Calculated properties

Cr4Zn2CN (P-3m1) | PBEsol | C<sub>33</sub>: 326.1 GPa | C<sub>44</sub>: 122.8 GPa | Hill-averaged Poisson ratio: 0.242 | v<sub>L</sub> (polycrystal): 7.029 km/s | isotropic aggregate V<sub>S</sub>: 4.099 km/s | elastic-constant Debye temperature T<sub>D</sub>: 615.6 K
chalcopyrite AISe (I-42d) | r2SCAN | C<sub>33</sub>: 60.51 GPa | C<sub>44</sub>: 19.00 GPa | Hill-averaged Poisson ratio: 0.378 | v<sub>L</sub> (polycrystal): 3.509 km/s | isotropic aggregate V<sub>S</sub>: 1.555 km/s | elastic-constant Debye temperature T<sub>D</sub>: 172.0 K; vs lab value: longitudinal speed of sound 3.3 km/s (by ultrasonic resonance interference, on a polycrystal), transverse speed of sound 1.51 km/s (by ultrasonic resonance interference, on a polycrystal), Debye temperature 138 K (chalcopyrite, single crystal)
Ag2TiN2 (P-3m1) | r2SCAN | C<sub>33</sub>: 219.6 GPa | C<sub>44</sub>: 24.98 GPa | Hill-averaged Poisson ratio: 0.352 | v<sub>L</sub> (polycrystal): 5.400 km/s | isotropic aggregate V<sub>S</sub>: 2.582 km/s | elastic-constant Debye temperature T<sub>D</sub>: 372.8 K
ZnCN2 (P63/mmc) | PBEsol | C<sub>33</sub>: 414.2 GPa | C<sub>44</sub>: 6.47 GPa | Hill-averaged Poisson ratio: 0.393
Hf<sub>5</sub>Ga<sub>4</sub> (P6<sub>3</sub>/mcm), with the lattice vectors of Hf<sub>5</sub>Al<sub>4</sub> | PBEsol | C<sub>33</sub>: 190.8 GPa | C<sub>44</sub>: 10.02 GPa | Hill-averaged Poisson ratio: 0.379 | v<sub>L</sub> (polycrystal): 3.640 km/s | isotropic aggregate V<sub>S</sub>: 1.607 km/s | elastic-constant Debye temperature T<sub>D</sub>: 203.3 K
Sr<sub>2</sub>LaSnO (P4/mmm) | r2SCAN | C<sub>33</sub>: 117.6 GPa | C<sub>44</sub>: 38.74 GPa | Hill-averaged Poisson ratio: 0.227 | v<sub>L</sub> (polycrystal): 4.387 km/s | isotropic aggregate V<sub>S</sub>: 2.606 km/s | elastic-constant Debye temperature T<sub>D</sub>: 287.8 K
Cs<sub>2</sub>MgSnS<sub>4</sub> (I-42m) | r2SCAN | C<sub>33</sub>: 97.15 GPa | C<sub>44</sub>: 9.78 GPa | Hill-averaged Poisson ratio: 0.269 | v<sub>L</sub> (polycrystal): 3.365 km/s | isotropic aggregate V<sub>S</sub>: 1.891 km/s | elastic-constant Debye temperature T<sub>D</sub>: 201.0 K
Sr<sub>2</sub>SeI<sub>2</sub> (R-3m), with the lattice vectors of Sr<sub>2</sub>TeI<sub>2</sub> | LDA | C<sub>33</sub>: 10.51 GPa | C<sub>44</sub>: 5.02 GPa | Hill-averaged Poisson ratio: 0.192
Na<sub>3</sub>InCl<sub>6</sub> (R-3) | PBEsol | C<sub>33</sub>: 37.40 GPa | C<sub>44</sub>: 11.84 GPa | Hill-averaged Poisson ratio: 0.315 | v<sub>L</sub> (polycrystal): 3.718 km/s | isotropic aggregate V<sub>S</sub>: 1.933 km/s | elastic-constant Debye temperature T<sub>D</sub>: 220.2 K
Y<sub>4</sub>BiS<sub>3</sub> (I4/mmm) | r2SCAN | C<sub>33</sub>: 211.3 GPa | C<sub>44</sub>: 25.58 GPa | Hill-averaged Poisson ratio: 0.279 | v<sub>L</sub> (polycrystal): 4.939 km/s | isotropic aggregate V<sub>S</sub>: 2.736 km/s | elastic-constant Debye temperature T<sub>D</sub>: 314.8 K
BaGa<sub>2</sub>GeO<sub>6</sub> (R-3) | r2SCAN | C<sub>33</sub>: 188.8 GPa | C<sub>44</sub>: 22.90 GPa | Hill-averaged Poisson ratio: 0.305 | v<sub>L</sub> (polycrystal): 5.915 km/s | isotropic aggregate V<sub>S</sub>: 3.136 km/s | elastic-constant Debye temperature T<sub>D</sub>: 434.0 K
La<sub>3</sub>RhSe<sub>2</sub> (I4/mmm) | HSE06 | C<sub>33</sub>: 161.3 GPa | C<sub>44</sub>: 27.74 GPa | Hill-averaged Poisson ratio: 0.290 | v<sub>L</sub> (polycrystal): 4.009 km/s | isotropic aggregate V<sub>S</sub>: 2.179 km/s | elastic-constant Debye temperature T<sub>D</sub>: 238.4 K